Calculations on MoTiC (P3m1) with DFT (PBEsol) yield a unit-cell parameter a of 2.988 angstrom and a unit-cell edge length c of 4.777 angstrom. Calculations on ReP3 (Pnma) with PET-OMAD-S (machine-learned potential) yield a V/N of 15 Å³/atom. Calculations on a freestanding sheet of Bi₂Sb₂SeSTe₄ with DFT (r2SCAN) yield an EA of 4.4 eV. Calculations on Hf₂SiGeO₈ (Immm) with DFT (PBEsol) yield a formation enthalpy of -2.9 eV per atom. Calculations on a (110) slab of alpha-WSi₂ (6.8 Å film) with DFT (PBEsol) yield a work function Φ of 4.4 eV. Experimentally, WSi2 (I4/mmm) has a work function of 4.7 eV (approximate mid-value of reported values). Calculations on a freestanding sheet of ZnBr₂ with DFT (r2SCAN) yield a VBM depth below vacuum of 7.4 eV. Calculations on a Sr atom occupying a K lattice site (6-fold site) in GaK₃O₃ (C2/m) (1 in 12) with PET-OMat-S+D3(BJ) (machine-learned potential) yield a substitution energy of -0.6 eV. Calculations on Zr₂TiHfO₈ (C222) with MACE-MPA-0+D3(BJ) (machine-learned potential) yield an incompressibility of 166 GPa. Calculations on a (010) slab of VTiO₄ (Cmmm) (9.9 Å film) with DFT (PBE) yield an average DOS within approximately ±0.2 eV of the Fermi level of 0.344 states/eV per atom, an electron spin polarization in an energy window around EF of 99.92 % and a maximum site-projected spin moment of 1.103 μB. Calculations on TiHfSi₄ (Amm2) with DFT (PBE) yield an average DOS within approximately ±0.2 eV of the Fermi level of 0.230 states/eV per atom. Calculations on GaCuSe₂ (P3m1) with PW91 yield an average DOS within approximately ±0.4 eV of the Fermi level of 0.171 states/eV per atom. Calculations on C11b CuHf₂ (under -0.8% of biaxial strain in the (001) plane) with DFT (r2SCAN) yield an average DOS within approximately ±0.4 eV of the Fermi level of 0.500 states/eV per atom. Calculations on the (110) surface of FeCoB (Fmmm) (7.1 Å film) with DFT (PBEsol) yield a work function Φ of 4.5 eV. With DFT (PBE), we obtain for CoCd₃SeS₃ (Amm2) a Se–neighbour distance averaged over the 4 closest atoms of 2.607 angstrom. With rev-vdW-DF2, we obtain for Ge₂TeSe (Pmc2₁) a V/N of 26 Å³/atom. With DFT (PBE), we obtain for the (001) surface of WIrO4 (P21/c) (5.2 Å film) a surface formation energy of 0.5 J m-2. With SCAN, we obtain for CsKF2 (P4/mmm) (remark: doubtful: it includes the strain energy of another functional's geometry) a formation enthalpy of -2.8 eV per atom. With DFT (PBEsol), we obtain for a (10-10) surface slab of FeSe (about 10 Å thick) an average DOS within approximately ±0.2 eV of the Fermi level of 1.108 states/eV per atom, an electron spin polarization in an energy window around EF of -38.56 % and a maximum site-projected spin moment of 2.134 μB. Calculations on TiHfSi₂ (Pmn2₁) with revPBE yield an average DOS within approximately ±0.2 eV of the Fermi level of 0.276 states/eV per atom. Calculations on the (11-20) surface of Y2ScAlO6 (P-6m2) (7.0 Å film) with DFT (PBEsol) yield a VBM depth below vacuum of 5.1 eV. With DFT (PBEsol), we obtain for a (001) slab of VHfO₄ (P2₁) (5.0 Å film) a maximum site-projected spin moment of 0.767 μB. With rev-vdW-DF2, we obtain for a freestanding sheet of α-AgF₂ (1 layer) a work function Φ of 7.3 eV. With hybrid DFT (HSE06), we obtain for a (001) slab of gamma-SnF₂ (12.4 Å film) a calculated lowest direct bandgap of 5.107 eV. With DFT (r2SCAN), we obtain for ZnCd7Te8 (P3m1) a harmonic average of the effective mass of holes over crystal directions of 0.256 m_e. With DFT (PBE), we obtain for a (11-20) slab of Ti₂CN (R-3m) (6.1 Å film) an average DOS within approximately ±0.2 eV of the Fermi level of 0.557 states/eV per atom. Calculations on alpha-cristobalite SiO₂ (P4₁2₁2) with PBE0@PBE yield a calculated lowest direct bandgap of 8.295 eV. In the lab, SiO2 (P42/mnm) shows an optical gap of 8.75 eV (single crystal, 290 K, optical absorption threshold). With WC, we obtain for a (111) slab of simple cubic Ge (Pm-3m) (6.2 Å film) a calculated bandgap energy of 0.0 eV. With HSE06+D3(BJ), we obtain for a (10-10) slab of Pb₂K₂Si₂O₇ (P-3) (5.0 Å film) a VBM depth below vacuum of 5.6 eV. Calculations on a neutral Ru-on-Cu antisite (next to 2 Cu and 6 Ru) in Ru3Cu3Al2 (R-3m) (32-atom cell) with DFT (LDA) yield an average DOS within approximately ±0.4 eV of the Fermi level of 0.708 states/eV per atom. With HSE06@PBE, we obtain for a sheet of 1T-PtS2 (P-3m1) (4 layers) a calculated bandgap energy of 1.0 eV. Experiment gives PtS2 (1T layered, P-3m1) a band gap of 1.03 eV (few layers, film, 3.8 nm, 77 K, STS). Calculations on VScSiGe (Pmc2₁) with PET-OMAD-S (machine-learned potential) yield a formation enthalpy of -0.5 eV per atom. With hybrid DFT (HSE06), we obtain for a sheet of Sn4S5Se3 (remark: doubtful) an EA of 4.9 eV.